Calculated properties

MgBi2O6 (P42/mnm) (+1% biaxial strain in the (001) plane) was studied in r²SCAN+SOC, where its volume equals 12.9 Å³/atom.
tetragonal NbSrNO$_{2}$ (I4cm, tetragonal) (uniaxial [110] strain of +0.5%) was studied in r²SCAN0, where its volume equals 13.3 Å³/atom.
Zr6AlO (R-3) was studied in r²SCAN+D3(BJ), where its volume equals 19.5 Å³/atom.
trigonal GaPbTlF$_{6}$ (P3, trigonal) was studied in HSE06 (remark: doubtful: it relaxed to a cell whose proportions differ from the given one's by over 8%), where its volume equals 18.1 Å³/atom.
chalcopyrite ZnGeP2 (I-42d) was studied in GAM, where its volume equals 20.5 Å³/atom. Experiment gives ZnGeP2 (I-42d) a volume of 20.05 Å³/atom (diffraction).
Within HSE06, β-lutetium pyrosilicate (at 12 GPa) is found to have a volume of 11.7 Å³/atom. As measured, Lu2Si2O7 (C2/m) at ambient pressure has a volume of 12.51 Å³/atom (293 K, diffraction).
Within MACE-MPA-0 (machine-learned potential), B3 quicklime is found to have a volume of 18.5 Å³/atom. In the lab, CaO (Fm-3m) shows a volume of 13.94 Å³/atom (298 K, diffraction).
Within r2SCAN, tetragonal BiBa$_{2}$K$_{2}$Sb (P-4m2, tetragonal) (2/2 superlattice) is found to have a volume of 47.8 Å³/atom.
Within PET-OMat-S (machine-learned potential), trigonal Al$_{2}$Mo$_{3}$Ta$_{3}$C$_{4}$ (P-3m1, trigonal) is found to have a volume of 13.0 Å³/atom.
tetragonal SnAuBaGe$_{2}$ (I4mm, tetragonal) was studied in SevenNet-l3i5 (machine-learned potential), where its volume equals 25.5 Å³/atom.
tetragonal AlMoNbTi (P4mm, tetragonal) was studied in HSEsol, where its volume equals 16.0 Å³/atom.
tetragonal ordered Mg$_{2.5}$Cd$_{0.5}$Ir$_{2}$Ag (I4/mmm, tetragonal) was studied in SevenNet-0 (machine-learned potential), where its volume equals 16.6 Å³/atom.
Within PET-OMAD-S (machine-learned potential), tetragonal germanium phosphide (I4mm, tetragonal) is found to have a volume of 17.5 Å³/atom. When GeP (C2/m) is measured, the volume is 20.75 Å³/atom (90 K, diffraction).
Within rVV10, trigonal Pt$_{2}$ZrS$_{2}$Te$_{4}$ (P3m1, trigonal) is found to have a volume of 25.2 Å³/atom.
tetragonal zirconium germanate (I-4m2, tetragonal) was studied in PET-OMat-S+D3(BJ) (machine-learned potential), where its volume equals 12.6 Å³/atom. When ZrGeO4 (I41/a) is measured, the volume is 10.41 Å³/atom (diffraction).
monoclinic Pd$_{2}$Mg$_{3}$Ca$_{2}$ (C2/m, monoclinic) (ε$_{biax}$ = +1% in the (001) plane) was studied in r²SCAN+rVV10, where its volume equals 22.8 Å³/atom.
Pd2In3 (P-3m1) (-1.2% uniaxial strain along [0001]) was studied in PBEsol, where its volume equals 19.6 Å³/atom.
tetragonal Re$_{3}$Si$_{4}$ (I4/mmm, tetragonal) (at 16 GPa) was studied in HSE06, where its volume equals 12.3 Å³/atom.
Within HSE06+D3(BJ), monoclinic vanadium(III) oxychloride (C2/m, monoclinic) is found to have a volume of 15.6 Å³/atom. When VOCl (Pmmn) is measured, the volume is 16.44 Å³/atom (diffraction).
Within AM05, rhombohedral sodium lutetium sulfide (R-3m, rhombohedral) (ε$_{biax}$ = -3% in the (0001) plane) is found to have a volume of 20.6 Å³/atom. As measured, unstrained NaLuS2 (R-3m) has a volume of 21.49 Å³/atom (293 K, diffraction).
SrSnS2 (R-3m) was studied in vdW-DF2, where its volume equals 28.6 Å³/atom.
triclinic ordered Ag$_{2}$SnSe$_{0.5}$S$_{1.5}$Te (P1, triclinic) was studied in PBEsol, where its volume equals 26.8 Å³/atom.
Within LDA, rhombohedral AlGa$_{5}$P$_{2}$As$_{4}$ (R3, rhombohedral) (uniaxial [1-100] strain of +1.2%) is found to have a volume of 21.7 Å³/atom.
Within r2SCAN, zinc-blende InP (F-43m) is found to have a volume of 25.8 Å³/atom. In experiments on it, the volume is 25.03 Å³/atom (diffraction).